Calculated properties

[HSE06] Y2ZrAs3 (space group I4/mmm), (110) surface, 8.4 Å film: calculated band-gap energy = 0.00 eV
[PBEsol] Mo3V8 (space group C2/m), (100) slab, 10.7 Å film: work function = 3.79 eV
[PBEsol] TiMn2Ga5 (space group I4/mmm): a = 3.813 Å, unit cell dimension c = 15.29 Å, theoretical density = 7.564 g/cm^3, ⟨dNN⟩ = 2.562 Å, minimum atomic pair distance r_min = 2.518 Å
[MS0] As2In6PSb3 (space group P3m1), S atom occupying a P lattice site, 1 in 4: calculated E_LUMO − E_HOMO = 0.000 eV
[r2SCAN+SOC] AlMo3Nb3Pt (space group R3), neutral Pt-on-Nb antisite defect, 32-atom cell: D(E) averaged from about 0.4 eV below to about 0.4 eV above EF = 0.885 states/eV per atom
[r²SCAN] NaNb3O8 (sodium triniobate) (space group Pmmn): a = 3.781 Å, unit-cell edge length b = 8.802 Å, unit cell dimension c = 10.25 Å [measured: a = 3.784, b = 8.771, c = 10.16 Å (diffraction, on the paper's own axes)]
[r2SCAN+D3(BJ)-ATM] BaIrRhSn2 (space group I-4m2), K atom occupying a Ba lattice site, 1 in 5: D(E) averaged from about 0.4 eV below to about 0.4 eV above EF = 0.360 states/eV per atom
[r²SCAN] LaCu2InGe (space group P4/nmm), (100) surface, 6.4 Å film: specific surface energy = 1.25 J m⁻²
[HSE06] NiPtSi2 (space group Pmn21): ΔHf = -0.65 eV atom⁻¹
[HSE06+D3(BJ)] MoNbS6W (space group P3m1), neutral Nb-on-Mo antisite defect, 36-atom cell, from the pure elements (remark: doubtful: it includes the strain energy of another functional's geometry): formation energy E_f = -0.77 eV
[HSE06] Pd2Si2Y (space group I4/mmm) (remark: doubtful: it includes the strain energy of another functional's geometry): ΔHf = -1.08 eV atom⁻¹
[PBEsol+DMFT] CoI3 (space group C2/m): max. long-lived d moment (PM state) = 0.034 μ_B, maximum instantaneous local moment of a d shell = 1.292 μ_B
[PET-MAD-S 1.6 (machine-learned potential)] CuAuIn4 (space group I422): atomic volume = 20.9 Å³/atom
[PBEsol] Ni3Pt (space group C2/m), (010) slab, 7.8 Å film: D(E) averaged from about 0.2 eV below to about 0.2 eV above EF = 1.661 states/eV per atom, spin polarisation near the Fermi level = -78.02 %, largest local magnetic moment (spin contribution) = 0.861 μ_B
[PBEsol] ordered In0.5Ga0.5As (space group P-4m2), (100) slab, 6.2 Å film (remark: doubtful: the gap is so narrow that the bands may be crossed or inverted): calculated minimum direct band gap = 0.668 eV [measured: In0.5Ga0.5As (alloy, F-43m): band gap = 0.72 eV (polycrystal, 300 K, direct, n = 5e16 to 2.5e18 cm-3, photoconductivity)]
[r²SCAN] Fe2MnNi7Pd2 (space group P-4m2), Pt atom occupying a Pd lattice site, 1 in 8: a = 3.618 Å, unit cell dimension c = 10.83 Å, avg. dopant–NN distance (12 neighbors) = 2.583 Å, relative variation of the volume per atom = 0.092 %
[HSE03] AlGa2Hf2 (space group Fdd2), (100) slab, 11.6 Å film: work function = 4.00 eV
[HSE06] Al2Hf3, (100)-oriented film, about 11 Å thick, with Ga for the outermost Al: calculated band-gap energy = 0.00 eV
[PBEsol] Ag5Al4Co6Rh (space group Fmm2) (remark: doubtful: the cell and its end members may not have kept one structure): mixing enthalpy with respect to Pm Rh3Co3Al2 and Pm Ag3Co3Al2 = 17.38 meV atom⁻¹
[PBEsol+U] Fe2Hf4PdPtSb4 (space group I-4): conduction-band effective mass = 1.12 mₑ
[r²SCAN] Ta5Te2, Nb atom occupying a Ta lattice site (next to 13 Ta and 1 Te) in a sheet, 1 in 20: work function = 3.80 eV
[LDA] A15 Nb3Ge (space group Pm-3n), Re substituting for Nb, 1 in 24: D(E) averaged from about 0.4 eV below to about 0.4 eV above EF = 1.035 states/eV per atom
[r2SCAN+rVV10+SOC] MgLaCu2Si2 (space group C2/m), neutral La vacancy, 24-atom cell: D(E) averaged from about 0.4 eV below to about 0.4 eV above EF = 0.357 states/eV per atom
[N12] NaH2I (space group P21/m), sheet, 2 layers: IP = 5.64 eV